First-principles data

At the r2SCAN+rVV10 level, the (301) surface of Mn2Pd6Cu [P42/mnm] shows a surface energy of 1.84 J/m2.

At the r2SCAN level, B6As [R-3m] shows a shear modulus of 184 GPa and a Young's modulus of 418 GPa.

As measured, CdSe (hexagonal, point group 6mm, P63mc) has a thermal conductivity of 6.9 W/(m K) (single crystal, along c, 293 K). According to HSE06, cubic cadmium selenide [F-43m, #216] (temperature: 300) has a lattice thermal conductivity along c at 300 K by the Boltzmann equation in HSE06 of 10.28 W/(m K).

At the r2SCAN level, triclinic Rb-feldspar (RbAlSi3O8) shows a volume of 14.4 Å³/atom.

Experimentally, CaTe (Fm-3m) has an optical gap of 4.1 eV. According to r2SCAN, rock-salt CaTe [Fm-3m] has a calculated band gap of 1.96 eV.

According to r2SCAN, Ti4TaOs [C2/m, #12] has a shear modulus of 73 GPa and a Young's modulus of 190 GPa.

According to PBEsol, TiO [P-62m] has a resistivity at 300 K of a square wire 8 nm wide of 56.3 μΩ cm.

According to r2SCAN's bands fitted to HSE06's (with spin-orbit coupling), cadmium diphosphide [P6_3/mmc, #194] has a band gap of the bands used, in HSE06 with spin-orbit coupling, negative for an overlap of -0.53 eV.